First-principles data

We ran r2SCAN on GdZn2SiGe [I4mm] (remark: doubtful: it includes the strain energy of another functional's geometry) and found that its total energy with respect to the P4/mmm-ordered phase is 6.445 meV per atom.

We ran vdW-DF-C09 on CaTiGe2O7 [C2] (remark: doubtful: it includes the strain energy of another functional's geometry) and found that its formation energy is -2.46 eV/atom.

We ran BEEF-vdW on Co3Au3Sn2 [Pm] and found that its net magnetic moment μ is 0.00 μB/atom.

We ran MS-PBEl on Pb4ZnS2Se3 [R-3m] (remark: doubtful: it includes the strain energy of another functional's geometry) and found that its formation energy is -0.41 eV/atom.

We ran PET-OMat-S (machine-learned potential) on beta-copper pyroarsenate (uniaxially strained by +1.6% along [001]) and found that its ΔE vs. the undeformed cell is 0.482 meV per atom and its applied uniaxial stress (σ > 0 for tension) is 0.751 GPa.

When Hf2MoS6 [R-3] (at 2 GPa) is calculated with r²SCAN+D3(BJ) (remark: doubtful), the electronic density of states near the Fermi level (within about 0.2 eV) is 0.330 states/eV per atom.

We ran PBEsol on ordered Ba0.5Ca0.5RuO3 [Pmn21] (at 5 GPa) and found that its electronic density of states near the Fermi level (within about 0.4 eV) is 0.792 states/eV per atom.

When Pd3Cu7 [C2/m] (-1.2% uniaxial strain along [001]) is calculated with MACE-MPA-0 (machine-learned potential), the ΔE vs. the undeformed cell is 0.962 meV per atom and the applied uniaxial stress (σ > 0 for tension) is -2.010 GPa.

When ordered Ta0.5Nb0.5Sn2 [I422] ((110)-plane biaxial strain: +3%) is calculated with r2SCAN, the electronic density of states near the Fermi level (within about 0.2 eV) is 0.584 states/eV per atom, the ΔE vs. the undeformed cell is 26.88 meV per atom and the mean in-plane normal stress in the tension-positive convention is 5.873 GPa.

When Ba2HgS3 [Pnma] is calculated with r²SCAN+rVV10, the V/N is 28.1 Å³/atom.

When Y2ZrP3 [P-3m1] is calculated with r2SCAN, the V/N is 21.2 Å³/atom.

We ran PBEsol on Hf2Fe7 [C2/m] and found that its net magnetic moment μ is 1.45 μB/atom.

When L12 NbCo3 (uniaxially strained by -0.8% along [001]) is calculated with PBEsol, the V/N is 11.5 Å³/atom.

We ran PBEsol+D3(BJ) on cubic perovskite lanthanum aluminate ((001)-plane biaxial strain: -1%) and found that its V/N is 10.4 Å³/atom. Experimentally, unstrained LaAlO3 (Pm-3m) has a volume of 11.11 Å³/atom (diffraction).

When rock-salt InN [Fm-3m] is calculated with BEEF-vdW, the bulk modulus K is 150 GPa. Experimentally, it has a bulk modulus of 163 GPa (rock-salt, high-pressure phase, zero-pressure value, energy-dispersive XRD).

We ran MACE-MPA-0 (machine-learned potential) on LaNiGe [P63/mmc] and found that its V/N is 21.6 Å³/atom.

We ran rev-vdW-DF2 on Fe2AsI [R3m] (at 6 GPa) and found that its net magnetic moment μ is 0.49 μB/atom.

When Ag7Cd [Fm-3m] (same cell size and shape as Ag7In) is calculated with r2SCAN, the electronic density of states near the Fermi level (within about 0.2 eV) is 0.285 states/eV per atom and the C12 is 88.09 GPa.

When C12H14Cl4N4O2Pt [P-1] (at 3 GPa) is calculated with HSE06+D3(BJ), the computed direct band gap is 2.784 eV.

When Rh3MnAs4 [Pm] is calculated with AM05, the V/N is 15.0 Å³/atom.

When K2Tl3 [I4/mmm] is calculated with PET-OMat-S (machine-learned potential), the V/N is 41.7 Å³/atom.

When Ca2NCl (calcium nitride chloride) [R-3m] (+4.5% shear deformation between [1-100] and [11-20]) is calculated with TPSS (remark: doubtful), the electron effective mass is 0.58 m0.

We ran PET-MAD-S 1.6 (machine-learned potential) on L12 TiRh3 and found that its V/N is 14.0 Å³/atom. Experimentally, TiRh3 (Pm-3m) has a volume of 13.96 Å³/atom (diffraction).

When ordered Cs0.5Rb0.5BrCl2 [R-3m] is calculated with LDA, the V/N is 27.0 Å³/atom.

When NiTaMo4 [Cmmm] is calculated with AM05 (remark: doubtful: it includes the strain energy of another functional's geometry), the formation energy is 0.13 eV/atom.

When RuCo [Pmma] is calculated with LAK, the net magnetic moment μ is 1.01 μB/atom.

We ran SCAN+rVV10 on Nb3CrN4 [R-3m] (remark: doubtful) and found that its net magnetic moment μ is 0.28 μB/atom.

When chalcopyrite CdSnP2 [I-42d] (+2% biaxial strain in the (100) plane, other dimensions held) is calculated with B3PW91, the computed direct band gap is 1.276 eV. Measurements on unstrained CdSnP2 (chalcopyrite, I-42d) find a band gap of 1.16 eV.

We ran LDA+U+SOC on a freestanding sheet of AmOBr (americium oxybromide) (isotropic in-plane strain of +2.25%) and found that its CBM depth below vacuum is 4.43 eV.

We ran vdW-DF2 on Ba2AgB2O6 [C2/m] and found that its electronic density of states near the Fermi level (within about 0.4 eV) is 0.122 states/eV per atom.

We ran PET-OMat-S (machine-learned potential) on UPtGe [P-62m] and found that its lowest zone-centre optic mode frequency (negative when imaginary) is 38.98 cm⁻¹.

We ran HSE06 on Al8N2P4SbAs [Fmm2] (+4.5% uniaxial strain along [001], other dimensions held) and found that its computed direct band gap is 0.650 eV.